First-principles data

At the DFT-r2SCAN level, Ga2GeO5 [Imm2] shows a calculated energy band gap of 3.02 eV. According to r²SCAN+rVV10, MgBeSe2 [I-42d] has a formation energy from the elements of -1.16 eV atom⁻¹. In the lab, Bi3Se4 (R-3m) shows a volume of 29.67 Å³/atom (diffraction). At the r²SCAN+D4 level, Bi3Se4 [R-3m] shows an atomic volume of 29.4 A^3/atom. According to r²SCAN+U, tricalcium tungstate [R-3] has a net magnetization of 0.00 μ_B/atom. According to r²SCAN+rVV10, W5Mo [P-3m1] has a shear elastic modulus of 158 GPa and a Young's modulus (Y) of 408 GPa. According to r²SCAN+rVV10, ordered Mg0.5Cd0.5S [P3m1] (temperature: 300) has a largest principal value of the r2SCAN BTE lattice thermal conductivity tensor at room temperature of 9.90 W/mK, an isotope-pure κph at room temperature, averaged over directions (BTE, r2SCAN) of 7.94 W/mK, a four-phonon scattering fraction for heat-carrying modes at room temperature from the Boltzmann transport equation with r2SCAN of 16.4 %, a phonon MFP at 50% of cumulative κL at room temperature from the Boltzmann transport equation with r2SCAN of 32.7 nm, a phononic thermal conductivity κph parallel to the crystallographic a axis at room temperature from the BTE at the r2SCAN level of 9.90 W/mK and a lattice contribution to the thermal conductivity along b at room temperature (Boltzmann transport, r2SCAN meta-GGA) of 9.90 W/mK. In experiments on CaSiO3 (C2/c), the volume is 13.27 Å³/atom (diffraction). According to DFT-r2SCAN, two-layer pseudowollastonite (CaSiO3) [C2/c] has an atomic volume of 13.2 A^3/atom. At the PBEsol+DMFT at 600 K with no U on the anions, paramagnetic, at long wavelengths level, MnPtO4 [P2/c] (double counting: following, bands: pbesol, kelvin: 600, wavelength: 633) shows a DMFT refractive index n in the long-wavelength limit of 3.45. At the r²SCAN+rVV10 level, the ordered Cd0.375Zn0.625Br2(10-1) surface [C2] (remark: perhaps lowered by a distortion) shows a surface formation energy of 0.30 J m-2. At the DFT-r2SCAN level, the Ni3Sn-type Ti3In(20-21) surface shows a surface formation energy of 1.84 J m-2. According to perturbation theory (r²SCAN), LaIn3S6 [P2_1/m] has a clamped-ion permittivity ε∞ used for AMSET transport calculations of 7.6. At the DFT-r2SCAN level, LiCuBe7 [I41md] (spin-orbit: if heavy) shows a ρph(300 K) along the best-conducting direction (r2SCAN, SOC-corrected where applicable) of 9.02 μΩ·cm, a maximum-to-minimum directional resistivity ratio from r2SCAN with any spin-orbit coupling correction of 1.15, an electrical resistivity due to phonon scattering at 77 K in the Ziman approximation, using r2SCAN with any correction for spin-orbit interaction of 0.34 μΩ·cm, a relative temperature coefficient of the electron-phonon resistivity, d(ln ρ)/dT, at room temperature of 0.522 % per K, a Drude momentum relaxation time of electrons at room temperature in r2SCAN, with any spin-orbit coupling correction included of 20.8 fs and an unscreened plasma frequency (r2SCAN, spin-orbit corrected where applicable) of 5.00 eV. At the r²SCAN+U level, Sr2OsMoO6 [P2_1/c] shows an atomic volume of 12.7 A^3/atom. At the a photodiode's simulation (drift-diffusion, with HSE06's gap and AMSET on r²SCAN's bands) level, magnesium tin nitride [P4/m] (wavelength: 470, thickness: 500, diameter: 20, bias: 1.2, gap: HSE06, bands: semilocal) shows a photodetector bandwidth of 43.54 GHz, a QE (λ = 470 nm) of 97 %, a η × f_3dB of 42.07 GHz and a J_sat of 7765.4 A/cm². According to DFT-HSE06, Cu3TaTe4 [P-43m] has a calculated energy band gap of 1.86 eV. At the ensemble Monte Carlo (on r²SCAN's valleys corrected by HSE06) level, In3GaP4 [Pmn21] (bands: hse06, direction: fastest, kelvin: 300, field: 100, length: 50) shows an electron mobility parallel to the electric field (Monte Carlo) of 3300 cm2/V·s. According to Boltzmann equation in r²SCAN+rVV10, Zr2Co2SnTe [R3m] has a r2SCAN BTE coherent share of κ_lat at room temperature of 1.03 %, a ratio of maximum to minimum directional lattice thermal conductivity at room temperature from the Boltzmann transport equation with the r2SCAN functional of 1.05, a lattice thermal conductivity along the least conductive direction at room temperature (BTE, r2SCAN) of 16.53 W/mK, an average phonon broadening relative to mode frequency at room temperature from the BTE with the r2SCAN functional of 0.49 % and a direction-averaged lattice thermal conductivity κL at room temperature from dispersion-corrected r2SCAN of 16.8 W/mK. At the the Boltzmann equation for a metal (on r²SCAN's electron-phonon coupling, with PBEsol's spin-orbit correction) level, AcMg2Cd4 [I4/mmm] shows a r2SCAN electron mean free path at room temperature, including any spin-orbit correction of 8.3 nm, an intrinsic (phonon-limited) resistivity ρe-ph at room temperature (r²SCAN plus SOC correction, if any) of 25.61 μΩ·cm, a line resistivity at 8 nm linewidth and 300 K (square cross-section, r2SCAN with any spin-orbit coupling correction) of 34.9 μΩ·cm, an electron momentum relaxation time at room temperature (Drude model) of 10.0 fs, a maximum-to-minimum directional resistivity ratio from r2SCAN with any spin-orbit coupling correction of 1.31 and a ρph(300 K) along the best-conducting direction (r2SCAN, SOC-corrected where applicable) of 21.52 μΩ·cm. As measured, CaSi2 (6-layer polytype, R-3m) has a formation enthalpy of -113.4 kJ/mol (powder, 298 K, Knudsen effusion mass spectrometry and microbalance). According to HSE06+D3, calcium disilicide [P6_3/mmc] has a formation energy from the elements of -0.39 eV atom⁻¹. According to DFT-r2SCAN, nickel monogermanide [P6_3/mmc] has a formation energy from the elements of -0.24 eV atom⁻¹. At the DFT-r2SCAN level, VRu [Pmma] shows an RMS Fermi velocity vF,rms of 3.05 10⁵ m/s. According to r²SCAN+rVV10, Dy4Mg2ZrGeO12 [P-1] has an atomic volume of 11.4 A^3/atom. At the DFT-PBEsol level, LaThSe2 [P4/mmm] shows a compression modulus of 95 GPa. According to rev-vdW-DF2, TlPb2As2 [R-3m] has a net magnetization of 0.00 μ_B/atom.